r²SCAN+rVV10 run on TbCsTeI2 [Pnma] finished: energy of the next band above the CBM at the same k-point, relative to the CBM = 0.05 eV, closest approach in energy of the top valence band to the next lower band around the VBM = 0.00 eV, minimum eigenvalue of the hole effective-mass tensor = 1.08 m₀, effective hole mass mh* along the direction of largest mass = 2.19 m₀, magnitude of the exchange splitting of the valence band edge = 0.00 eV, splitting between the top two valence bands at the VBM = 0.02 eV
RPBE against the same mixture relaxed again run on Si17O6N14 [P21], compare: mixture finished: energy above the competing-phase mixture (RPBE) = 27 meV/atom
DFT-r2SCAN run on GaAuZr3 [P42nm] (remark: the magnetic order is undecided) finished: highest magnetic moment on any atom = 0.29 Bohr magnetons, net magnetization = 0.08 T, absolute value of the spin polarization at EF = 21 %, energy change from FM to the most stable non-FM ordering = -2.4 meV per magnetic atom
DFT-r2SCAN run on Al2AgNaF8 [P21/c] finished: hole polaron level depth (ε_pol − E_VBM) = 3.51 eV, self-trapped hole (STH) binding energy = 1.65 eV
r²SCAN+rVV10 run on Zr2PTe2 [R-3m] finished: bulk modulus = 45 GPa
r²SCAN+rVV10 run on Bi2GeS4 [R-3m] finished: work function difference ΔΦ between the two faces of a free-standing layer = 0.00 eV
DFT-r2SCAN run on ZnPt2 [P2/m] finished: bulk modulus = 220 GPa
DFT-r2SCAN run on Mo13N24 [P-6m2] finished: average volume per atom = 9.5 Å³ per atom
DFT-r2SCAN run on VSn3Mg7LiO16 [P2] finished: mass per unit volume = 4.44 g/cc, energy relative to competing phases = 53 meV/atom, E_coh = 5.14 eV/atom
DFT-r2SCAN run on TiZr2Hf2C3N2 [Cm], dilute Cu impurity finished: solution energy of Cu relative to its pure element = 2.43 eV, E_sol(Cu) at the solubility limit = 2.43 eV, volume change per Cu solute atom = 8.5 Å3, excess of the dissolution enthalpy at saturation over its element-referenced value = 0.00 eV
DFT-r2SCAN run on Ti4Cs18O17 [P-1] finished: mass per unit volume = 4.67 g/cc, E_coh = 4.15 eV/atom
DFT-r2SCAN run on Sc7In2B10Bi [P3m1] finished: mass per unit volume = 5.26 g/cc, energy relative to competing phases = 97 meV/atom, E_coh = 5.59 eV/atom, density of states at the Fermi level = 0.45 per eV per atom
DFT-HSE06 run on SrBON [P21/c] finished: computed Eg^dir = 4.76 eV, computed Eg^SOC = 4.75 eV, mass per unit volume = 4.16 g/cc, energy relative to competing phases = 5 meV/atom
DFT-r2SCAN run on Ba2Pt(OH)2S2 [C2/m] finished: modulus of rigidity (G) = 17 GPa, Young's modulus E = 46 GPa
r²SCAN+U run on crednerite MnCuO2 finished: total magnetic moment per atom = 0.00 μB/atom
DFT-r2SCAN run on Au8PtSc [P4/m] finished: mass per unit volume = 17.36 g/cc, energy relative to competing phases = 73 meV/atom, E_coh = 3.98 eV/atom, density of states at the Fermi level = 0.40 per eV per atom
band alignment (HSE06, as a correction to r²SCAN+rVV10) run on (10-14) calcite-type indium(III) borate surface, against: InP finished: electron injection barrier from InP at the most stable face (HSE06) = 0.49 eV, HSE06 hole injection barrier from InP at the lowest-energy surface = 2.88 eV, lower of the HSE06 electron and hole injection barriers from InP = 0.49 eV
DFT-r2SCAN run on MoW2Ge [P4/nmm] (remark: with spin-orbit coupling) finished: energy relative to competing phases = 41 meV/atom
r²SCAN+rVV10 run on UMoO6 (uranyl molybdate) [C2/m] finished: ΔHf = -2.65 eV/atom; vs expt.: UMoO6 (P21/c): formation enthalpy = -1972 kJ/mol (give or take 0.017, at 298 K, by scanning calorimetry of its decomposition)
r²SCAN+U run on VTiMgO4 [P4122] finished: total magnetic moment per atom = 0.00 μB/atom
DFT-HSE06 run on AlBi2YSr4O12 [P21/c] finished: computed Eg^SOC = 3.17 eV
DFT-r2SCAN run on SnCuLiS3 [Cc] finished: modulus of rigidity (G) = 22 GPa, Young's modulus E = 57 GPa
r²SCAN+rVV10 run on Cs2Ba2SrO4 [C2/m] finished: average volume per atom = 24.7 Å³ per atom
DFT-HSE06 run on PdKRbTeO5 [C2/m] finished: computed Eg^dir = 3.65 eV
r²SCAN+rVV10 run on MoBi14YAs8S12 [Cm] finished: modulus of rigidity (G) = 25 GPa, Young's modulus E = 63 GPa
r²SCAN+rVV10 run on NaSbSe2 [Fd-3m] finished: ionisation energy of a hydrogen-like donor = 0.1 meV, effective donor Bohr radius aD = 431.0 Å, static relative permittivity εr screening a point charge = 280.2
DFT-r2SCAN run on Ag5Ga4Te9 [C2], (001) surface, slab: large finished: ΔE_COOH* (r2SCAN) = -0.94 eV, ΔE_HCOO* (r2SCAN) = -0.71 eV, adsorption energy of COOH relative to that of HCOO at the r²SCAN level = -0.22 eV
r²SCAN+rVV10 run on ZnBi2Te2S2 [R-3m] finished: modulus of rigidity (G) = 18 GPa, Young's modulus E = 45 GPa
DFT-r2SCAN run on CoMgN [P42/mmc] finished: ΔHf = -0.33 eV/atom
DFT-r2SCAN run on SnSi9 [I-4], (110) surface finished: E_surf = 1.42 J/m^2
DFT-r2SCAN run on (0001) CdMg2As2 surface [P-3m1] finished: E_surf = 0.39 J/m^2
DFT-r2SCAN run on InY3As2Te2 [R-3m] finished: mass per unit volume = 5.61 g/cc, energy relative to competing phases = 44 meV/atom, E_coh = 4.58 eV/atom, density of states at the Fermi level = 0.11 per eV per atom